Simulation summary

We ran PET-OMAD-S (machine-learned potential) on B1 LiCl ((110) biaxial strain, ε∥ = +2%, ε⊥ = 0) and found that its lowest q = 0 optical phonon frequency ν_opt (minus sign if imaginary) is 159.4 cm⁻¹.
When SnPbZrTiO6 (Imm2) is calculated with DFT (PBEsol), the calculated VBM–CBM gap is 1.6 eV.
When MnSe (Cmc21, No. 36) is calculated with PBE+U, the net magnetic moment μ is 0.0 μB per atom.
We ran DFT (PBEsol) on In4Pd3 (I4/mmm, No. 139) (with the lattice vectors of Ag3In4) and found that its average DOS within approximately ±0.2 eV of the Fermi level is 0.510 states/eV per atom.
When AlInCu2Se4 (P-3m1, No. 164) is calculated with DFT (PBE) (remark: without LO-TO splitting), the highest phonon wavenumber at q = 0 (without LO–TO splitting) is 338 cm⁻¹.
In the lab, unstrained FeLiPO4 (Pnma) shows a volume of 10.41 Å³/atom (diffraction). We ran PET-OMat-S (machine-learned potential) on olivine FeLiPO4 (-0.8% biaxial strain parallel to (100)) (remark: not the ground state) and found that its cell volume per atom is 11 Å³/atom.
When ZnCdTe2 (R3m, No. 160) is calculated with DFT (PBE), the calculated VBM–CBM gap is 0.6 eV.
We ran MS2 on NbTaW2 (P4/mmm) and found that its cell volume per atom is 17 Å³/atom.
We ran DFT (PBE) on Re3Cr3C (Fd-3m, No. 227) and found that its net magnetic moment μ is 0.0 μB per atom.
Measurements on unstrained TaYO4 (C2/c) find a band gap of 5.0 eV (transmittance). When TaYO4 (Cmmm, No. 65) (with the lattice vectors of ScTaO4) is calculated with r2SCAN0, the calculated min. direct gap is 5.561 eV.
We ran DFT (PBEsol) on NbScO4 (P-4m2, No. 115) (at 20 gigapascals) and found that its cell volume per atom is 10 Å³/atom.
We ran MACE-MPA-0 (machine-learned potential) on SnPbLa2O6 (I4/m, No. 87) and found that its cell volume per atom is 16 Å³/atom.
We ran DFT (PBE) on ZrHf3O8 (P1, No. 1) and found that its CBM effective mass is 1.54 m_e.
When Mo3WTe8 (Imm2, No. 44) is calculated with r2SCAN+rVV10, the calculated VBM–CBM gap is 0.8 eV.
When Ag2NaPS4 (P-421m, No. 113) is calculated with DFT (PBE) (remark: doubtful: it includes the strain energy of another functional's geometry), the heat of formation is -0.4 eV per atom.
We ran r2SCAN+SOC on Lu8Te (P-62m, No. 189) and found that its calculated VBM–CBM gap is 0.0 eV.
We ran DFT (PBE) on a two-dimensional crystal of GaIn3Se4 (remark: doubtful) and found that its IP is 6.0 eV.
We ran DFT (r2SCAN) on a two-dimensional crystal of CdI2 (ε_biax = +3% in plane) and found that its harmonic mean of the directional hole effective masses is 0.692 m_e, its E(ε) − E(0) is 10.09 meV/atom and its average in-plane stress σ2D (+ tensile, − compressive) is 0.982 N/m.
We ran PET-OMat-S (machine-learned potential) on Sn2Ag3Ni3 (Pm, No. 6) and found that its incompressibility is 101 GPa.
Experiment gives Nb (Im-3m) a plasma energy of 7.21 eV (from infrared Drude fit, optical) and a product of resistivity and mean free path of 3.7 10⁻¹⁶ Ω m² (the empirical constant of Goodman and Kuhn). We ran DFT (PBE) on Nb (Im-3m) and found that its average DOS within approximately ±0.2 eV of the Fermi level is 1.535 states/eV per atom, its average vF is 5.535 10⁵ m/s, its Drude ħω_p (rms average over x, y and z) is 9.097 eV and its ⟨ρλ⟩ (orientational average) is 3.957 10⁻¹⁶ Ω m².
We ran MACE-MPA-0 (machine-learned potential) on Cd2ScKF8 (Cm, No. 8) (+1.5% strain applied along the [010] axis) and found that its cell volume per atom is 19 Å³/atom.
When Sn8AuNi (C222, No. 21) (+2.4% biaxial strain parallel to (100)) is calculated with SevenNet-l3i5 (machine-learned potential), the E(ε) − E(0) is 3.950 meV/atom and the average in-plane stress (σxx + σyy)/2 (tensile > 0) is 1.036 GPa.
When AlBNSb (P-6m2, No. 187) is calculated with DFT-LDA (remark: doubtful: the gap is so narrow that the bands may be crossed or inverted), the calculated min. direct gap is 0.300 eV.
We ran PET-OMAD-S (machine-learned potential) on NaRbAu2 (Fm-3m) and found that its cell volume per atom is 28 Å³/atom.